First-principles data

NbTaLiNaO6 (R3, #146) / MACE-MPA-0 (machine-learned potential) / volume: 11.8 Å³/atom
Cu2SO4 (Fddd, #70) / rVV10 / volume: 12.9 Å³/atom
TiSnSi2S8 (P-42m) / PBE+D3(BJ) / volume: 22.1 Å³/atom
Mg8As4BrCl3 (R-3m, #166) / PBE+D3 / volume: 22.0 Å³/atom
SnSi3 (C2/m, #12) / PET-MAD-S 1.6 (machine-learned potential) / volume: 23.3 Å³/atom
Sr2F3Cl (R3m, #160) / PBEsol+D3(BJ) / volume: 19.2 Å³/atom
Sb3AlGa2P2As4 (Cm, #8) / DFT (PBE) / volume: 25.0 Å³/atom
NiPtFe2 (Pmmm, #47) / EAM (force field) / volume: 11.8 Å³/atom
trigonal Te (P3121, #152) / DFT (PBEsol) / volume: 31.7 Å³/atom; vs measured: volume = 34.00 Å³/atom (diffraction)
rock-salt ZrN (Fm-3m, #225) / DFT (r2SCAN) / volume: 12.1 Å³/atom; vs measured: volume = 11.99 Å³/atom (diffraction)
Li3Ga2AlO6 (C2/m) / DFT (PBEsol) / volume: 8.6 Å³/atom
KH2OCl3 (Pc) / DFT (PBEsol) / volume: 20.8 Å³/atom
Al2GaPAs2 (Imm2, #44) / revPBE+D3(BJ) / volume: 21.5 Å³/atom
Ca2PbF6 (P-3m1, #164) / DFT (PBEsol) / volume: 14.6 Å³/atom
Ag3LiI4 (P-43m, #215) / GFN1-xTB (tight binding) / volume: 34.5 Å³/atom
VTiGeSi3 (C222, #21) / DFT (PBEsol) / volume: 13.5 Å³/atom